Calculated properties

1. half-Heusler HfPdSn (F-43m): OFR2 formation energy -0.76 eV atom⁻¹
2. orthorhombic calcium metatantalate: r2SCAN+D3 formation energy -3.31 eV atom⁻¹
3. Li2Pd3B (P4_332): RPBE formation energy -0.46 eV atom⁻¹
4. rhombohedral Bi2Te3 (R-3m): BLYP (remark: it relaxed far from the starting structure) formation energy -0.23 eV atom⁻¹; vs experimental value: formation enthalpy -79.21 kJ/mol (powder, 298 K, EMF of concentration cells)
5. Cr2SiO4 (chromium(II) orthosilicate) (Fddd): vdW-DF2 formation energy -2.25 eV atom⁻¹
6. D023 hafnium trialuminide (I4/mmm): HSE06 hybrid DFT formation energy -0.45 eV atom⁻¹; vs experimental value: formation enthalpy -148 kJ/mol, or -0.384 eV per atom (give or take 0.021, at 300 K, by direct drop calorimetry)
7. orthorhombic dinickel silicide: rVV10 formation energy -0.46 eV atom⁻¹; vs experimental value: formation enthalpy -141 kJ/mol (thermochemical value of Oelsen and Samson-Himmelstjerna)
8. HgCl2 (Pnma): LAK formation energy -0.81 eV atom⁻¹; vs experimental value: formation enthalpy -230.3 kJ/mol (298 K)
9. MnI2 (manganese iodide) (P-3m1): DFT-LDA formation energy -0.17 eV atom⁻¹; vs experimental value: formation enthalpy -59.3 kcal/mol (298 K)
10. B2 ScAl: DFT (PBEsol) formation energy -0.47 eV atom⁻¹
11. monoclinic silver(I) telluride: r2SCAN+D3 formation energy -0.08 eV atom⁻¹; vs experimental value: formation enthalpy -36 kJ/mol (298.15 K)
12. B20 MnSi (P213): optB86b-vdW formation energy -0.46 eV atom⁻¹; vs experimental value: formation enthalpy -14.48 kcal/mol (298 K)
13. Heusler Ni2VGa: BEEF-vdW formation energy -0.27 eV atom⁻¹
14. lorándite TlAsS2: RPBE (remark: it relaxed far from the starting structure) formation energy -0.28 eV atom⁻¹
15. LaAu2Ge2 (I4/mmm): revTPSS formation energy -0.66 eV atom⁻¹
16. δ-Y2S3 (P21/m): vdW-DF3-opt2 formation energy -2.22 eV atom⁻¹; vs experimental value: formation enthalpy -1180 kJ/mol (298 K)
17. ilmenite-type nickel(II) titanate: PET-OMATPES (a learned potential that was trained on r2SCAN), at its own relaxed structure and not DFT's formation energy -2.44 eV atom⁻¹; vs experimental value: formation enthalpy -1202.4 kJ/mol (298 K)
18. Na2ZnGe2S6 (Cc): revPBE (remark: it relaxed far from the starting structure) formation energy -0.69 eV atom⁻¹
19. olivine cobalt(II) orthosilicate: r2SCAN0 formation energy -2.41 eV atom⁻¹; vs experimental value: formation enthalpy -353 kcal/mol (single crystal, 298 K)
20. chalcopyrite CdSnAs2 (I-42d): vdW-DF3-opt2 formation energy -0.10 eV atom⁻¹; vs experimental value: formation enthalpy -60.7 kJ/mol
21. TiOBr (Pmmn): revPBE formation energy -2.04 eV atom⁻¹
22. lawsonite (CaAl2Si2O7(OH)2·H2O) (Cmcm): r2SCANh formation energy -2.59 eV atom⁻¹; vs experimental value: formation enthalpy -4858.5 kJ/mol for CaAl2Si2O8(H2O)2, or -2.6503 eV/atom (lawsonite)
23. Bi2Hg3S2Cl8 (C2/m): PBE+D3 formation energy -0.83 eV atom⁻¹
24. cubic titanium monocarbide: PBE+D3 formation energy -0.90 eV atom⁻¹; vs experimental value: formation enthalpy -184.6 kJ/mol (298 K)
25. Ni2TaAl (Fm-3m): RPBE formation energy -0.45 eV atom⁻¹
26. rutile-type manganese difluoride: optB88-vdW formation energy -2.53 eV atom⁻¹; vs experimental value: formation enthalpy -795.5 kJ/mol (298 K)
27. Heusler Ni2NbSn: BEEF-vdW formation energy -0.19 eV atom⁻¹
28. MnB4 (P21/c): PBE+D3 formation energy -0.33 eV atom⁻¹
29. Fe2P-type Pd2Ge: r2SCAN meta-GGA formation energy -0.51 eV atom⁻¹
30. AgCd2GaS4 (Pmn2_1): HSE06 hybrid DFT formation energy -0.71 eV atom⁻¹
31. B2 HfCo (Pm-3m): r2SCAN meta-GGA formation energy -0.41 eV atom⁻¹; vs experimental value: formation enthalpy -95 kJ/mol (experimental value quoted from Guo and Kleppa)
32. NdScO3 (Pnma): r2SCAN meta-GGA formation energy -3.79 eV atom⁻¹